DFT results

Within r2SCAN, ZnCd2Ge (F-43m, cubic) is found to have a volume of 19.8 Å³/atom. Within LDA, silicon carbide (P-6m2, hexagonal) (biaxially strained by -0.5% in the (0001) plane) (remark: without LO-TO splitting) is found to have a top optical phonon of 1040 cm-1. In experiments on unstrained SiC (3C (zinc blende), F-43m), the highest zone-centre phonon is 797.5 cm⁻¹ (292 K, FTIR reflectance).